calcium aluminum phosphide Ca3AlP3 (#62) | HSE | calculated bandgap 1.6 eV
platinum gallium telluride Pt3GaTe2 (#194) | r²SCAN | calculated bandgap 0.0 eV
cubic double perovskite Ba2ZnUO6 | HSE | calculated minimum direct energy gap 3.60 eV
Nb5B8S2 (P-3m1) | r²SCAN | mass density 6.02 g/cm^3 | signed distance to the hull of all other phases (positive above) 4 meV per atom | atomization energy per atom 6.70 eV/atom | density of states at the Fermi energy 0.22 per eV per atom
Ca contact on Si(110) with 3 monolayers of MgS in between | GGA-PBEsol | common logarithm of the midgap density of states (DOS) 12.87 per eV and cm² | interface separation work (W_sep) 1.45 J m-2
HfO2: monoclinic HfO2 with 1 O and 1 H added, in charge state +1, structure a82e6a | PBEsol | energy change from the start -0.38 eV
CdI2-type MgI2 (#164) | DD-RSH-CAM with spin-orbit coupling | calculated bandgap 5.1 eV
kyanite (Al2SiO5) | DD-r2SCANH | Eg^dir − Eg (DD-r2SCANH) 0.12 eV
mercury chloride HgCl2 (#164) | HSE | calculated bandgap 3.2 eV; vs experiment: HgCl2 (Pnma): optical gap = 4.45 eV (300 K, optical absorption edge)
rhodium lead boride Rh3PbB (#221), compare: mixture | GGA-PBE | volume per atom (PBE) 14.72 Å^3/atom | formation energy ΔEf at the Perdew–Burke–Ernzerhof level -0.188 eV/atom
tungsten nickel phosphide WNi2P3 (#187), (10-13) surface | learned potential, on a structure that it relaxed and DFT didn't | carbon adatom adsorption energy Ead predicted by an ML potential on its own relaxed structure 1.89 eV | oxygen adatom adsorption energy Ead predicted by an ML potential on its own relaxed structure -0.46 eV | MLIP adsorption energy difference (C minus O) at MLIP-optimized geometries 2.34 eV
(H3O)Br (#160) | evGW0 | calculated bandgap 7.8 eV
Si: the Si(001) surface with 1 Al and 3 H added, structure ac494c | PBEsol | energy change from the start 0.63 eV
calcium silver silicide Ca7Ag4Si4 (#44) | r²SCAN | mass density 3.72 g/cm^3 | signed distance to the hull of all other phases (positive above) 34 meV per atom | atomization energy per atom 3.42 eV/atom | density of states at the Fermi energy 0.41 per eV per atom
monoclinic Tm2(CN2)3 | r²SCAN (remark: 4f moments left out) | net magnetization 0.0 μ_B/atom
actinium copper telluride AcCuTe2 (#14) | r²SCAN | net magnetization 0.0 μ_B/atom
Ruddlesden-Popper SrLa2Al2O7, gap: HSE06, wavelength: 589, thickness: 500 | r2SCAN with independent particles and HSE06's gap, at 589 nm | real part of the refractive index at 589 nm (provided the direct gap exceeds the photon energy) 1.98 | double refraction at 589 nm (if that is longer than the direct-gap wavelength) 0.026
lutetium thorium zirconium antimonide Lu2ThZrSb2 (#17) | r2SCAN+rVV10 | heat of formation -0.8 eV/atom
lithium protactinium oxide LiPaO3 (#221), (210) surface | r²SCAN | ionization energy 6.1 eV
rock-salt LaTe | GGA-PBE | heat of formation -1.6 eV/atom; vs experiment: formation enthalpy = -279.2 kJ/mol, or -1.447 eV/atom (298 K, Knudsen effusion mass spectrometry)
holmium rhodium iridium silicide HoRhIrSi2 (#129) | GGA-PBEsol | mass density 10.76 g/cm^3 | density of states at the Fermi energy 0.40 per eV per atom
PrMnSi (P4/nmm) | r²SCAN | equilibrium crystal shape (ECS) elongation 1 | flatness of the Wulff construction 1.64 | area fraction of the dominant facet family in the Wulff shape 36 % | mean specific surface energy of the Wulff polyhedron 1.08 J m-2 | sphericity Ψ of the equilibrium particle shape 0.88
potassium cobalt oxide K2CoO2 (#72) | r2SCAN+U | mass density 3.35 g/cm^3
cesium palladium bromide Cs2PdBr4 (#136) | r2SCAN+rVV10 | cell volume per atom 40 Å^3/atom